DFT results

crystal	symmetry	system	theory	result	observed
CsSc2Se4	R-3m	-	r²SCAN+rVV10	mean atomic volume 31.2 Å³/atom	-
PdCu2Be6	Imma	-	r²SCAN+rVV10	ΔH_f -0.24 eV per atom	-
HgBe4S5 (310)	I-4	-	r²SCAN+rVV10	surface energy γ 0.86 J m-2	-
epsilon-copper(I) antimonide (001)	-	-	r²SCAN	work function 4.56 eV	-
Y8Al15TcN24	P1	-	r²SCANh	magnetic moment 0.00 Bohr magnetons per atom	-
Pt5Ga3	Cmmm	neutral Pt vacancy, Pt-rich	r²SCAN	E_form 0.44 eV	-
post-perovskite magnesium metagermanate	Cmcm	-	r²SCAN	mean atomic volume 9.1 Å³/atom	MgGeO3 (C2/c): volume 10.88 Å³/atom (293 K, diffraction)
SrLa3Cr2Ru2O12	Pmc21	-	r²SCAN	maximum local magnetic moment 2.33 Bohr magnetons; saturation magnetisation μ_0M_s 0.15 T; abs((N_↑ − N_↓)/(N_↑ + N_↓)) at E_F 100 %; min(E_non-FM) − E_FM -36 meV per magnetic atom	-